Computed values

At the DFT (PBEsol) level, GeTe2 (germanium ditelluride) in Fdd2, No. 43 (+3% biaxial strain in the (001) plane) (remark: without LO-TO splitting) shows a highest zone-center phonon frequency of 245 cm-1.

At the r2SCAN meta-GGA level, Ga2AlBN4 in R3m, No. 160 (remark: without LO-TO splitting) shows a highest zone-center phonon frequency of 1133 cm-1.

At the PET-OMAD-S (machine-learned potential) level, TaNbN in P4/nmm, No. 129 (remark: without LO-TO splitting) shows a highest zone-center phonon frequency of 584 cm-1.

At the MACE-MPA-0 (machine-learned potential) level, WNbC2 in Pmm2, No. 25 (remark: without LO-TO splitting) shows a highest zone-center phonon frequency of 567 cm-1.

At the HSE06 hybrid DFT level, LiAg2Si in Fm-3m, No. 225 (on the lattice of LiCu2Si) (remark: without LO-TO splitting) shows a highest zone-center phonon frequency of 490 cm-1.

According to MACE-MPA-0 (machine-learned potential), NaRhSe2 in R-3m, No. 166 (remark: without LO-TO splitting) has a highest zone-center phonon frequency of 193 cm-1.

At the HSE06+D3(BJ) level, InGeS3 in P-31m, No. 162 (remark: without LO-TO splitting) shows a highest zone-center phonon frequency of 408 cm-1.

At the BEEF-vdW level, LiO2Cl in Cmcm (at 1 GPa) (remark: without LO-TO splitting) shows a highest zone-center phonon frequency of 800 cm-1.

At the DFT (PBEsol) level, Lu2ScBiO6 in R3, No. 146 (remark: without LO-TO splitting) shows a highest zone-center phonon frequency of 599 cm-1.

At the optB88-vdW level, WGe2 in I4/mmm (+1% uniaxial strain along [110]) (remark: without LO-TO splitting) shows a highest zone-center phonon frequency of 250 cm-1.

According to DFT (PBEsol), BaMg2AuZn in I4mm (remark: without LO-TO splitting) has a highest zone-center phonon frequency of 235 cm-1.

According to r²SCAN+D3(BJ), GaBr2I in C2/m (at 4 GPa) (remark: without LO-TO splitting) has a highest zone-center phonon frequency of 325 cm-1.

According to DFT (PBEsol), GaAl2N3 in Imm2, No. 44 (at 10 GPa) (remark: without LO-TO splitting) has a highest zone-center phonon frequency of 760 cm-1.

According to DFT (PBEsol), BaAlAu2Zn in I-4m2 (remark: without LO-TO splitting) has a highest zone-center phonon frequency of 235 cm-1.

At the HSE06 hybrid DFT level, CuAl2-type AgIn2 (at 2 GPa) (remark: without LO-TO splitting) shows a highest zone-center phonon frequency of 189 cm-1.

At the PET-OMat-S (machine-learned potential) level, Ga5N3As2 in R3m (remark: without LO-TO splitting) shows a highest zone-center phonon frequency of 605 cm-1.

At the PET-MAD-S 1.6 (machine-learned potential) level, Sc2C3N6 in C2/m (remark: without LO-TO splitting) shows a highest zone-center phonon frequency of 2073 cm-1.

According to SevenNet-0 (machine-learned potential), ordered Sr0.5Ca0.5S2 in P2/c, No. 13 (remark: without LO-TO splitting) has a highest zone-center phonon frequency of 468 cm-1.

According to PET-OMat-S (machine-learned potential), NbMo2 in Cmme (remark: without LO-TO splitting) has a highest zone-center phonon frequency of 245 cm-1.

At the rVV10 level, CaVBr5Cl in P1, No. 1 (remark: without LO-TO splitting) shows a highest zone-center phonon frequency of 278 cm-1.

According to DFT (PBEsol), RbCdInBr6 in P312, No. 149 (remark: without LO-TO splitting) has a highest zone-center phonon frequency of 185 cm-1.

At the PET-OMat-S+D3(BJ) (machine-learned potential) level, BiSbSTeSe in Cm, No. 8 (+2% biaxial strain in the (100) plane) (remark: without LO-TO splitting) shows a highest zone-center phonon frequency of 223 cm-1.

Measurements on unstrained SiO2 (P42/mnm) find a highest zone-centre phonon of 966.2 cm⁻¹ (Raman). According to r2SCAN meta-GGA, moganite (SiO2) in C2/c (+1.5% biaxial strain in the (100) plane) (remark: without LO-TO splitting) has a highest zone-center phonon frequency of 1204 cm-1.

At the r2SCAN meta-GGA level, ordered In2As0.5P0.5Bi in I-4, No. 82 (+1.5% biaxial strain in the (001) plane, other dimensions held) (remark: without LO-TO splitting) shows a highest zone-center phonon frequency of 279 cm-1.